With PET-OMat-S (machine-learned potential), we obtain for D023 zirconium trialuminide a ΔH_f of -0.47 eV atom⁻¹. In the lab, ZrAl3 (I4/mmm) shows a formation enthalpy of -206.4 kJ/mol, or -0.5348 eV/atom (D023 tetragonal (tI16), 298 K, solution calorimetry in liquid Al).
With r2SCAN, we obtain for NbTaSc2O8 [P1] a ΔH_f of -3.42 eV atom⁻¹.
With LDA, we obtain for Zn5Hg3S8 [Pm] a ΔH_f of -0.62 eV atom⁻¹.
With PBEsol, we obtain for Al2Ga2AuCo [R-3m] (remark: doubtful: it includes the strain energy of another functional's geometry) a ΔH_f of -0.28 eV atom⁻¹.
Calculations on Zn3CdSeTe3 [P3m1] with r2SCAN yield a ΔH_f of -0.58 eV atom⁻¹.
Calculations on CaY2Se4 [Fd-3m] with PBE yield a ΔH_f of -1.90 eV atom⁻¹.
Calculations on NiRb2C2O6 [Fdd2] with PBE+U yield a ΔH_f of -1.89 eV atom⁻¹.
With r2SCAN, we obtain for TiHfPb2O6 [P4/mmm] (initially P4/mmm) a ΔH_f of -2.68 eV atom⁻¹.
Calculations on Ga3W [I4/mmm] with PBEsol yield a ΔH_f of 0.10 eV atom⁻¹.
With LDA, we obtain for ScHS2 [Cmc2_1] (remark: doubtful: it includes the strain energy of another functional's geometry) a ΔH_f of -1.39 eV atom⁻¹.
Calculations on NiPdRu2Si4 [Pm] with PBEsol yield a ΔH_f of -0.64 eV atom⁻¹.
With r2SCAN, we obtain for PtVS4 [P2/m] (remark: doubtful: it includes the strain energy of another functional's geometry) a ΔH_f of -0.63 eV atom⁻¹.
Calculations on SnGeBi2Te5 [P1] (P1-ordered, unlike-pair fraction 56%) with PBE yield a ΔH_f of -0.19 eV atom⁻¹.
Calculations on ZnMgTe2 [Cm] (Cm-ordered, unlike-pair fraction 54%) with PBEsol (remark: doubtful: it includes the strain energy of another functional's geometry) yield a ΔH_f of -0.58 eV atom⁻¹.
With PBEsol, we obtain for InRh2LaSb [I4mm] a ΔH_f of -0.64 eV atom⁻¹.
With PBE, we obtain for TiV4Si3 [I4/mcm] a ΔH_f of -0.56 eV atom⁻¹.